Q: What does r2SCAN give for a Pt atom occupying a Pd lattice site (next to 10 Pd and 2 V) in tetragonal VPd8 (space group I4/mmm) (1-in-24 replacement)?
A: The unit cell dimension a is 8.253 angstrom, the lattice constant c is 3.863 angstrom, the avg. dopant–NN distance (12 neighbors) is 2.736 angstrom and the volumetric strain based on volume per atom is 0.130 %.

Q: What does HSE06 give for KInTe2 (space group I4/mcm)?
A: The unit cell dimension a is 8.756 angstrom, the lattice constant c is 7.386 angstrom, the density ρ is 4.799 g/cm^3, the ⟨dNN⟩ is 3.041 angstrom and the separation of the closest pair of atoms is 2.824 angstrom.
When it is measured, a = 8.598, c = 7.312 Å (296 K, diffraction).

Q: What does r2SCAN give for As substituting for S (site 5 of 5) in MgZn5S5Te (space group P3m1) (1 in 15)?
A: The unit cell dimension a is 3.923 angstrom, the lattice constant c is 19.53 angstrom, the avg. dopant–NN distance (4 neighbors) is 2.389 angstrom and the volumetric strain based on volume per atom is 0.768 %.

Q: What does r2SCAN give for tetragonal Ga2AlPSb2 (space group I-4m2)?
A: The unit cell dimension a is 4.181 angstrom and the lattice constant c is 17.83 angstrom.

Q: What does r2SCAN give for a Pb atom occupying an In lattice site (site 1 of 6) in trigonal ordered In0.75Al0.25N (space group P3m1) (1-in-18 replacement)?
A: The unit cell dimension a is 3.442 angstrom, the lattice constant c is 22.45 angstrom, the avg. dopant–NN distance (4 neighbors) is 2.208 angstrom and the volumetric strain based on volume per atom is 0.853 %.

Q: What does r2SCAN+rVV10 give for Fe substituting for Ti in ZrTiTe4 (space group P2/m) (1 in 4)?
A: The unit cell dimension a is 6.620 angstrom, the lattice parameter b is 3.910 angstrom, the lattice constant c is 6.739 angstrom, the avg. dopant–NN distance (6 neighbors) is 2.792 angstrom and the volumetric strain based on volume per atom is -0.029 %.

Q: What does r2SCAN give for tetragonal Ba3PdO4 (space group I4/mmm)?
A: The unit cell dimension a is 6.394 angstrom, the lattice constant c is 7.095 angstrom, the density ρ is 6.668 g/cm^3, the ⟨dNN⟩ is 2.306 angstrom and the mean Ba–neighbor distance (4 nearest neighbors) is 2.748 angstrom.

Task: estimate the r2SCAN result for a Si atom occupying a Bi lattice site in a sheet of SrBiSe2F (1-in-4 replacement) (remark: doubtful: the cells may differ in a second way, such as a distortion that only some of them made, so their differences needn't come from the stated change).
Answer: unit cell dimension a 4.159 angstrom, vertical distance between the top and bottom atoms 11.51 angstrom and relative variation of the area per atom 1.274 %

Q: What does r2SCAN give for monoclinic In4GaAlSb6 (space group C2)?
A: The unit cell dimension a is 8.121 angstrom, the lattice parameter b is 24.38 angstrom and the lattice constant c is 3.190 angstrom.

Q: What does r2SCAN give for a Fe atom occupying a Ta lattice site in A15 Ta3Au (1-in-24 replacement)?
A: The unit cell dimension a is 5.194 angstrom, the avg. dopant–NN distance (14 neighbors) is 2.994 angstrom and the volumetric strain based on volume per atom is -0.930 %.

Task: estimate the r2SCAN result for an Y atom occupying a Bi lattice site in tetragonal Bi2O2Se (space group I4/mmm) (1-in-10 replacement).
Answer: unit cell dimension a 3.886 angstrom, lattice constant c 12.26 angstrom, avg. dopant–NN distance (4 neighbors) 2.290 angstrom and volumetric strain based on volume per atom -0.597 %

Q: What does r2SCAN give for an As atom occupying a N lattice site (next to 3 Ga and 1 In) in orthorhombic In4Ga3AlN8 (space group Cmm2) (1-in-16 replacement)?
A: The unit cell dimension a is 6.811 angstrom, the lattice parameter b is 6.794 angstrom, the lattice constant c is 9.556 angstrom, the avg. dopant–NN distance (4 neighbors) is 2.329 angstrom and the volumetric strain based on volume per atom is 4.545 %.

Q: What does r2SCAN give for monoclinic BaPt2AsSb (space group P2_1/m)?
A: The unit cell dimension a is 4.738 angstrom, the lattice parameter b is 4.678 angstrom, the lattice constant c is 10.26 angstrom, the density ρ is 10.58 g/cm^3, the ⟨dNN⟩ is 2.765 angstrom and the conventional unit cell angle β is 91.54 °.

Task: estimate the r2SCAN result for a Zn atom occupying a Ni lattice site in orthorhombic NiCuGa4 (space group Fmmm) (1-in-4 replacement) (remark: doubtful: the k-mesh, or the interpolation on it, may be too coarse).
Answer: unit cell dimension a 8.566 angstrom, lattice parameter b 8.425 angstrom and lattice constant c 9.934 angstrom

Task: estimate the r2SCAN result for a Mo atom occupying a W lattice site (site 1 of 2) in rhombohedral Mn3WO6 (space group R-3) (1-in-4 replacement) (remark: not the ground state).
Answer: unit cell dimension a 8.857 angstrom, lattice constant c 10.41 angstrom, avg. dopant–NN distance (6 neighbors) 1.939 angstrom and volumetric strain based on volume per atom -0.539 %

Q: What does r2SCAN give for tetragonal MgLaIrGe2 (space group I-4m2)?
A: The unit cell dimension a is 4.202 angstrom, the lattice constant c is 11.14 angstrom, the density ρ is 8.454 g/cm^3, the ⟨dNN⟩ is 2.710 angstrom and the separation of the closest pair of atoms is 2.576 angstrom.

Task: estimate the r2SCAN result for a Cl atom occupying a S lattice site (next to 2 Hg and 2 Zn) in monoclinic MgHg3Zn2S6 (space group Cm) (1-in-18 replacement).
Answer: unit cell dimension a 15.13 angstrom, lattice parameter b 4.027 angstrom, lattice constant c 9.610 angstrom, avg. dopant–NN distance (4 neighbors) 2.775 angstrom and volumetric strain based on volume per atom 1.827 %

Q: What does PBEsol give for a (001) film of Zr3Sn (about 10 Å thick)?
A: The unit cell dimension a is 6.555 angstrom, the lattice parameter b is 10.22 angstrom, the ⟨dNN⟩ is 2.979 angstrom and the vertical distance between the top and bottom atoms is 8.124 angstrom.

Q: What does r2SCAN give for orthorhombic Pd14ZnAs (space group Amm2)?
A: The unit cell dimension a is 8.937 angstrom, the lattice parameter b is 5.771 angstrom and the lattice constant c is 9.251 angstrom.

Q: What does r2SCAN+D3(BJ) give for a Cl atom occupying a Se lattice site (site 2 of 3) in monoclinic HfZrSSe3 (space group P2/m) (1-in-12 replacement)?
A: The unit cell dimension a is 6.440 angstrom, the lattice parameter b is 3.720 angstrom, the lattice constant c is 12.27 angstrom, the avg. dopant–NN distance (3 neighbors) is 2.670 angstrom and the volumetric strain based on volume per atom is -0.985 %.

Task: estimate the r2SCAN result for Co substituting for Ru in RuIr3 (space group P63/mmc) (1 in 6).
Answer: unit cell dimension a 5.444 angstrom, lattice constant c 4.354 angstrom, avg. dopant–NN distance (12 neighbors) 2.693 angstrom and volumetric strain based on volume per atom -0.568 %

Task: estimate the PBEsol result for a Ga atom occupying a Ge lattice site (site 4 of 4) in triclinic Gd2Ge2O7 (space group P1) (1-in-8 replacement).
Answer: unit cell dimension a 6.754 angstrom, lattice parameter b 6.780 angstrom, lattice constant c 6.875 angstrom, avg. dopant–NN distance (4 neighbors) 1.854 angstrom and volumetric strain based on volume per atom 0.214 %

Task: estimate the r2SCAN result for a Lu atom occupying a La lattice site (site 2 of 2) in monoclinic La3Pt2Ge4 (space group C2/m) (16.7% Lu doping).
Answer: unit cell dimension a 11.31 angstrom, lattice parameter b 4.340 angstrom, lattice constant c 8.501 angstrom, avg. dopant–NN distance (12 neighbors) 3.235 angstrom and volumetric strain based on volume per atom -2.428 %

Task: estimate the PBEsol result for a (100)-cut slab of Pt2Pd3Zn2 (approximately 13 Å thick, indexed in the unit cell of the ordered structure).
Answer: unit cell dimension a 3.913 angstrom, lattice parameter b 5.868 angstrom, ⟨dNN⟩ 2.615 angstrom and vertical distance between the top and bottom atoms 12.15 angstrom